crystal & symmetry & system & method & calculated minimum direct energy gap [eV] & experiment \\
\hline
delta-GaSe & P63mc & +2% uniaxial strain along [11-20], other dimensions held & RS-DDH & 1.674 & GaSe (P63mc): band gap = 2.3 eV (film, 3 layers, 77 K, scanning tunnelling spectroscopy) \\
N$_{2}$H$_{8}$AtCl & F$\bar{4}$3m, cubic & at 1.5 GPa & DFT-HSE06 & 4.925 & - \\